The point defect Si_i in Cd3 O5 Si1 in P4/nmm (in the growth limit that most favours this defect) was studied in r2SCAN with HSE06 band edges (remark: further charges may be stable), where its ΔEf(q = +2) with the Fermi energy at the VBM equals -0.32 eV.
NbFeRhPt in Pmmm was studied in r2SCAN with spin–orbit coupling, where its μ_orb of Pt (spins ∥ b) equals 0.017 μ_B, its Nb orbital moment for magnetization along the a axis equals -0.026 μ_B and its Fe orbital moment for magnetization along the a axis equals 0.053 μ_B.
Within evGW0, AlVTe2O8 in P21/c (on the r2SCAN+rVV10 structure) is found to have a calculated direct gap Eg^dir of 4.94 eV. In the lab, it shows a band gap of 2.9 eV (UV-vis diffuse reflectance).
Within DFT (r2SCAN), Sb1 Ti6 Zn1 in Pm-3 is found to have a N(EF) with SOC of 0.94 per eV per atom.
Mo1 S1 Se1 in P-3m1 was studied in HSE06 with spin–orbit coupling, where its undoped electrical conductivity over relaxation time at 600 K equals 4.4e-05 ×10¹⁸ per Ω m s.
C1 Mn1 Sr1 in P4/nmm was studied in r2SCAN with spin–orbit coupling, where its Mn orbital moment for magnetization along the a axis equals 0.012 μ_B.
Within r2SCAN+rVV10, Sr4Pt in Cmce is found to have a principal EFG component Vzz at the Pt site of 4.25 ×10²¹ V/m² and a platinum electric field gradient (EFG) asymmetry parameter of 0.39.
Within r2SCAN with spin–orbit coupling, HfCoNiPt in Pmmm is found to have a Ni orbital moment for magnetization along the c axis of -0.003 μ_B.
Ag1 Au1 Ca1 in Imm2 was studied in DFT (r2SCAN), where its principal EFG component Vzz at the Au site equals 15.7 ×10²¹ V/m², its gold electric field gradient (EFG) asymmetry parameter equals 0.25, its magnitude of e²qQ/h at the Au site equals 207 MHz and its highest NQR transition frequency for Au equals 105 MHz.
Within DFT (r2SCAN), the 197Au Mössbauer spectrum of AuZn3Ga in P21 is found to have a gold quadrupole splitting Δ of 1.27 mm/s, a principal EFG component Vzz at the Au site of 11.2 ×10²¹ V/m² and a gold electric field gradient (EFG) asymmetry parameter of 0.69.
Co2 Ir1 Ni6 in C2/m was studied in r2SCAN with spin–orbit coupling, where its orbital moment μL of Co for spins parallel to [1 0 −0.31] equals 0.102 μ_B, its orbital moment μL of Ir for spins parallel to [1 0 −0.31] equals 0.134 μ_B and its μ_orb of Ir (spins ∥ b) equals 0.124 μ_B.
The point defect N_O in double perovskite Ba2YTaO6 in Fm-3m was studied in r2SCAN with HSE06 band edges (remark: further charges may be stable; The perfect crystal gains by a distortion that a defect or a carrier set off in another calculation, so it is probably unstable at 0 K, and these numbers are for the undistorted form), where its E(2+/3+) - E_VBM equals 0.79 eV.
Within r2SCAN+rVV10, a film of sulvanite-type Cu3VSe4(110) on cubic CeO2(110) is found to have an interfacial work of separation of 0.74 J m⁻² and an interface dipole of 2.75 eV.
a ZrSe2/BiITe heterobilayer was studied in HSE06 with a spin-orbit shift, where its calculated band gap of BiITe equals 0.974 eV and its calculated band gap of ZrSe2 equals 1.075 eV.
The 193Ir Mössbauer spectrum of Ni3IrB2 in C2/m was studied in DFT (r2SCAN), where its iridium quadrupole splitting Δ equals 2.80 mm/s, its principal EFG component Vzz at the Ir site equals 16.6 ×10²¹ V/m² and its iridium electric field gradient (EFG) asymmetry parameter equals 0.76.
Within DFT (r2SCAN), ordered FeGa0.5Al0.5 in P4/mmm is found to have a DOS(EF) of 0.20 per eV per atom.
Au1 Co1 Nb1 in I4mm was studied in r2SCAN with spin–orbit coupling, where its orbital moment μL of Nb for spins parallel to [0 0.12 1] equals 0.001 μ_B, its orbital moment μL of Co for spins parallel to [0 0.12 1] equals 0.079 μ_B, its orbital moment μL of Nb for spins parallel to [0 1 −0.02] equals 0.004 μ_B and its orbital moment μL of Co for spins parallel to [0 1 −0.02] equals 0.054 μ_B.
Within r2SCAN with spin–orbit coupling, Fr2NaMoBr6 in Fm-3m is found to have a Mo orbital moment for magnetization along the c axis of -0.018 μ_B and a Mo orbital moment for magnetization along the a axis of -0.018 μ_B.
Within GW (G₀W₀@r2SCAN), Ce1 O4 Sr2 in Pbam is found to have a calculated VBM–CBM gap of 4.45 eV.
Within r2SCAN+rVV10, BaGeP2 in I-42d is found to have a u_rms,∥c(Ba, 298 K) of 0.127 Å, a root mean square atomic displacement (Ba, ⊥ c, 298 K) of 0.104 Å, a u_rms,∥c(Ge, 298 K) of 0.094 Å, a root mean square atomic displacement (Ge, ⊥ c, 298 K) of 0.090 Å, a u_rms,∥c(P, 298 K) of 0.134 Å and a root mean square atomic displacement (P, ⊥ c, 298 K) of 0.093 Å.
Within r2SCAN with spin–orbit coupling, Al3 Fe1 Ti2 in P6_3/mmc is found to have a Ti orbital moment for magnetization along the c axis of -0.008 μ_B, a Fe orbital moment for magnetization along the c axis of 0.056 μ_B and a Fe orbital moment for magnetization along the a axis of 0.060 μ_B.
Within r2SCAN+rVV10, the 197Au Mössbauer spectrum of Au1 La1 Te2 in Pm is found to have a gold quadrupole splitting Δ of 5.40 mm/s, a principal EFG component Vzz at the Au site of 50.7 ×10²¹ V/m² and a gold electric field gradient (EFG) asymmetry parameter of 0.16.
Within r2SCAN with HSE06 band edges, the point defect V_O in Ba3 Nb2 O9 Zn1 in P-3m1 (6i site, fractional coordinates 0.17, 0.83, 0.68, growth regime where this defect forms most readily) (remark: further charges may be stable) is found to have a defect formation energy with EF halfway between the VBM and CBM of -1.04 eV.
K4Ce3AgS8 in R-3m was studied in hybrid DFT (HSE06), where its magnitude of the largest Ce magnetic moment within atomic spheres equals 0.99 μ_B.